DFT results

We ran r2SCAN on tetragonal Y₂Pt₂In (P4/mbm, tetragonal) and found that its volume per atom is 22.0 Å³/atom.

We ran r2SCAN+rVV10 on rhombohedral AgScSe₂ (R-3m, rhombohedral) and found that its volume per atom is 21.7 Å³/atom.

When orthorhombic Fe₂WO₆ (Fdd2, orthorhombic) is calculated with r2SCAN+U, the volume per atom is 11.6 Å³/atom. When Fe2WO6 (Pbcn) is measured, the volume is 10.59 Å³/atom (diffraction).

We ran r2SCAN on tetragonal RbVF₄ (P4/mbm, tetragonal) and found that its volume per atom is 15.3 Å³/atom.

We ran PBE on hexagonal La₆YPd₃ (P6₃mc, hexagonal) and found that its volume per atom is 30.4 Å³/atom.

We ran r2SCAN+D4 on triclinic LiOH·2H₂O (P1, triclinic) and found that its volume per atom is 7.5 Å³/atom.

We ran r2SCAN on double perovskite NaBa₂ReO₆ and found that its volume per atom is 14.3 Å³/atom. In the lab, NaBa2ReO6 (Fm-3m) shows a volume of 14.18 Å³/atom (diffraction).

When CaReO3 (R-3c) is calculated with r2SCAN, the volume per atom is 11.8 Å³/atom.

We ran PBE on monoclinic LiMn₂TeO₆ (Pc, monoclinic) and found that its volume per atom is 11.5 Å³/atom.

When tetragonal Na₅TlS₄ (I-42d, tetragonal) is calculated with r2SCAN, the volume per atom is 26.8 Å³/atom.

We ran r2SCAN on monoclinic Na₂CuP₄O₁₂ (C2/c, monoclinic) and found that its volume per atom is 12.8 Å³/atom. Experimentally, it has a volume of 12.63 Å³/atom (diffraction).

We ran PBE on tetragonal MgSO₄ (I4₁/amd, tetragonal) and found that its volume per atom is 10.8 Å³/atom. When MgSO4 (Pnma) is measured, the volume is 11.35 Å³/atom (293 K, diffraction).

We ran HSE06 on monoclinic LuCd₂TaO₆ (P2₁/c, monoclinic) and found that its volume per atom is 12.6 Å³/atom.

We ran r2SCAN on orthorhombic SrB (Cmcm, orthorhombic) and found that its volume per atom is 23.9 Å³/atom.

We ran PBE on orthorhombic Mo₅Si₂P (Fmmm, orthorhombic) and found that its volume per atom is 14.2 Å³/atom.

We ran HSEsol on hexagonal RbCdP (P6₃/mmc, hexagonal) and found that its volume per atom is 29.2 Å³/atom.

When brownmillerite Ca₂MnGaO₅ (Ima2, orthorhombic) is calculated with r2SCAN+U, the volume per atom is 12.3 Å³/atom.

We ran r2SCAN on rhombohedral Li₂ZnB₂ (R-3m, rhombohedral) and found that its volume per atom is 11.9 Å³/atom.

When cubic CrF₃ (I4₁32, cubic) is calculated with r2SCAN+U+rVV10, the volume per atom is 18.0 Å³/atom.

When Na2Au8Zn9 (R-3m) is calculated with r2SCAN, the volume per atom is 17.0 Å³/atom.

We ran r2SCAN on cubic LaPtAl (P2₁3, cubic) and found that its volume per atom is 24.2 Å³/atom.

We ran PBE on hexagonal MnCuAs (P-62m, hexagonal) and found that its volume per atom is 14.9 Å³/atom.

When monoclinic Rb₂AsTe₃ (C2/m, monoclinic) is calculated with r2SCAN+rVV10, the volume per atom is 44.9 Å³/atom.

We ran r2SCAN+U on Fe2TeF4 (I4/mmm) and found that its volume per atom is 23.9 Å³/atom.

When cubic AcPtSb (F-43m, cubic) is calculated with r2SCAN+rVV10, the volume per atom is 28.6 Å³/atom.

When xenotime-type LuPO₄ is calculated with r2SCAN+D3, the volume per atom is 11.4 Å³/atom. Measurements on it find a volume of 11.45 Å³/atom (diffraction).

When trigonal LiI₇O₁₈ (P3, trigonal) is calculated with r2SCAN+rVV10, the volume per atom is 14.7 Å³/atom.

When tetragonal RhZn₃ (I4/mmm, tetragonal) (nonmagnetic calculation) is calculated with r2SCAN, the volume per atom is 13.5 Å³/atom.

We ran r2SCAN on hexagonal Mg₄Ag₃ (P6₃/m, hexagonal) and found that its volume per atom is 18.8 Å³/atom.

When trigonal Li₅Mn₃N₆ (P31m, trigonal) is calculated with r2SCAN, the volume per atom is 8.5 Å³/atom.

When Rb2Tl3Mo2I11 (Cm) is calculated with r2SCAN, the volume per atom is 42.3 Å³/atom.

We ran r2SCAN on orthorhombic UFe₂SiC (Cmcm, orthorhombic) and found that its volume per atom is 13.7 Å³/atom.